compound & space group & system & method & remark & result & experiment \\
\hline
FeCoPtNi (110) surface & P4mm, tetragonal & film 7.3 angstroms in thickness & LDA & - & mean NN distance 2.383 Å; z$_{max}$ − z$_{min}$ of the slab's atomic positions 5.629 Å; shortest interatomic distance d$_{min}$ 2.271 Å & - \\
zinc-blende GaN & F$\bar{4}$3m, cubic & - & GFN1-xTB (tight binding) & - & mean atomic volume 12.9 Å^3/atom & GaN (P63mc): volume 11.52 Å³/atom (diffraction) \\
pyrite-type PdSe$_{2}$ (001) surface & - & film 12.4 angstroms in thickness & PBEsol & doubtful: it includes the strain energy of another functional's geometry & surface formation energy 0.53 J/m2 & - \\
Na$_{2}$O (111) surface & Fm$\bar{3}$m, cubic & film 19.2 angstroms in thickness & PBEsol & - & electron affinity (EA) 1.39 eV & - \\